Computed values

- rock-salt CrN (Fm-3m): PBEsol (remark: not the ground state) density 6.560 g/cm^3, average distance from each atom to its closest neighbor 2.029 angstrom, length of lattice vector a 4.058 angstrom, mean Cr-site bond distance (CN = 6) 2.029 angstrom [experiment: density 6.14 g/cm³ (cubic, theoretical density), a = 4.15 Å (cubic rock salt, 300 K)]
- Sc3In2N5 (I4/mmm): PBEsol cell volume per atom 12 Å3/atom
- WO3 (P4/nmm), -3% biaxial strain in the (001) plane: PBE calculated VBM–CBM gap 0.6 eV [experiment: WO3 (P21/c): band gap 2.8 eV (n-type)]
- GaAl5As6 (Pmm2): MACE-MPA-0 (machine-learned potential) cell volume per atom 23 Å3/atom
- La1 O3 Sc1 (P3m1): WC cell volume per atom 14 Å3/atom [experiment: La1 O3 Sc1 (Pnma): volume 13.31 Å³/atom (diffraction)]
- Ca1 Cl4 Zn1, ultrathin sheet, +3% equibiaxial in-plane strain: revPBE+D3 ionization potential 7.7 eV
- Cr1 Hg1 Ni1 Zn1 (P4mm), under 8 GPa pressure: PBE DOS within ~0.2 eV of E_F 0.472 states/eV per atom, avg. Fermi velocity v_F 4.160 10⁵ m/s, spin polarisation near the Fermi level -21.10 %, largest atomic spin magnetic moment 3.066 μB
- Ag2 Al3 Cu3 (C2/m): EAM (force field) (remark: without LO-TO splitting) top zone-centre optical mode 276 cm-1
- ordered WS1.5Se0.5 (Pmm2), uniaxially strained by +1% along [001]: HSE06@PBE calculated direct gap E_g,dir 1.737 eV
- ordered PbZr0.5Ti0.5O3 (P4/mmm): PBEsol calculated VBM–CBM gap 2.2 eV
- Fe1 Ge2 Ni1 (Pmc21), -2.25% (001) biaxial strain: PBEsol DOS within ~0.2 eV of E_F 0.735 states/eV per atom, spin polarisation near the Fermi level -54.26 %, largest atomic spin magnetic moment 1.374 μB
- N2 Ta1 V1 (P4/mmm), with the lattice vectors of TaNbN2: SCAN (remark: doubtful) DOS within ~0.2 eV of E_F 0.761 states/eV per atom
- Al1 Bi2 O6 Ru1 (Fm-3m), under 2 GPa pressure: PET-OMat-S (machine-learned potential) cell volume per atom 12 Å3/atom
- Fe3 Pt1 S2 Si1 (R-3m), with the lattice vectors of PtCo3SiS2: PBE DOS within ~0.2 eV of E_F 0.983 states/eV per atom, spin polarisation near the Fermi level -19.72 %, largest atomic spin magnetic moment 1.687 μB
- S8 Sn3 V1, ultrathin sheet, +1.5% equibiaxial in-plane strain: PBEsol (remark: doubtful) average in-plane stress (tensile positive) 1.281 N/m
- WTe2 (Pmn21): PBE+D3(BJ) length of lattice vector a 3.483 angstrom, length of lattice vector b 6.264 angstrom, lattice parameter c 13.62 angstrom, density 9.810 g/cm^3, average distance from each atom to its closest neighbor 2.747 angstrom, shortest center-to-vertex distance in the W coordination polyhedron 2.713 angstrom [experiment: a = 3.496, b = 6.282, c = 14.073 Å (orthorhombic Td, earlier experimental lattice parameter, on the paper's own axes), density 9.43 g/cm³]
- Ge2 Ni1 Si2 Zr1 (C2): WC DOS within ~0.2 eV of E_F 0.508 states/eV per atom
- Cu3 Sn1 (P63/mmc), uniaxially strained by +3% along [1-100], zero transverse strain: MACE-MPA-0 (machine-learned potential) ΔE vs. the undeformed cell 5.014 meV per atom, σ (uniaxial, tension positive) 3.450 GPa
- ζ′-Au5Sn, -1.5% (0001) biaxial strain: r2SCAN (remark: doubtful: the k-mesh, or the interpolation on it, may be too coarse) ε_⊥ (normal to the (0001) plane) 1.866 %
- Y5Al3N8 (C2/m): PET-OMat-S (machine-learned potential) lowest zone-center optical phonon frequency (negative if imaginary) -116.3 cm-1
- Al1 Fe1 Ni1 Ru1 (F-43m), uniaxially strained by -0.8% along [111]: PBE cell volume per atom 13 Å3/atom
- PbTiO3 (I4/mcm): PBEsol density 8.351 g/cm^3, average distance from each atom to its closest neighbor 2.105 angstrom, length of lattice vector a 5.537 angstrom, lattice parameter c 7.864 angstrom, mean Pb-site bond distance (CN = 12) 2.774 angstrom [experiment: PbTiO3 (tetragonal, P4mm): density 7.94 g/cm³ (calculated from crystal structure)]
- Cs1 H6 Hf1 K1 O6 (R3): PBE (remark: doubtful: it relaxed to a cell whose proportions differ from the given one's by over 8%) cell volume per atom 12 Å3/atom
- Cl4 Pb1 Sr1 (R-3m), uniaxially strained by +1.5% along [11-20]: PBE cell volume per atom 29 Å3/atom